Calculated properties

With PBEsol, we obtain for VBSbO in P4/nmm, tetragonal a volume of 14.7 Å3/atom. Calculations on bcc Sb (at 1 GPa) with vdW-DF yield a volume of 29.5 Å3/atom. As measured, Sb (R-3m) at ambient pressure has a volume of 30.14 Å³/atom (diffraction). With r²SCAN+rVV10, we obtain for Zr2Fe3Ni in R-3m, rhombohedral (remark: not the ground state) a volume of 14.5 Å3/atom. With PET-MAD-S 1.6 (machine-learned potential), we obtain for BeTe in F-43m, cubic (+1.2% uniaxial strain along [110]) a volume of 22.8 Å3/atom.